DFT results

* WZrMo2S8 [P-6m2, #187]: DFT-r2SCAN density of states within about 0.4 eV of the Fermi energy 0.133 states/eV per atom
* Sr2PtAuZn2Si4 [C222, #21]: DFT-PBEsol bulk modulus B 95 GPa
* V2MoO8 [Cmm2, #35], ε_[001] = +2%, uniaxial: DFT-PBEsol volume 13.1 Å3/atom; vs measured: unstrained V2MoO8 (Cmm2): volume = 13.18 Å³/atom (diffraction)
* Ru2CuPtO8 [Immm]: DFT (LDA) volume 10.1 Å3/atom
* AuNiO2 [R-3m, #166]: DFT-r2SCAN (remark: without LO-TO splitting) highest phonon wavenumber at q = 0 (without LO–TO splitting) 594 cm-1
* Cs2LuAgBr6 [Fm-3m, #225]: DFT-PBEsol static relative permittivity 11.4
* CuPdAg4 [Pmmm]: SevenNet-0 (machine-learned potential) shear modulus (VRH average) 19.29 GPa, Hill Young's modulus E_H 54.30 GPa, Voigt-Reuss-Hill Poisson ratio ν_VRH 0.408, polycrystalline longitudinal sound velocity 3.514 km s⁻¹, aggregate shear-wave velocity V_S 1.388 km s⁻¹, elastic Debye temperature θ_D 183.5 K
* Fe3Cu [P63/mmc, #194]: DFT-r2SCAN volume 11.9 Å3/atom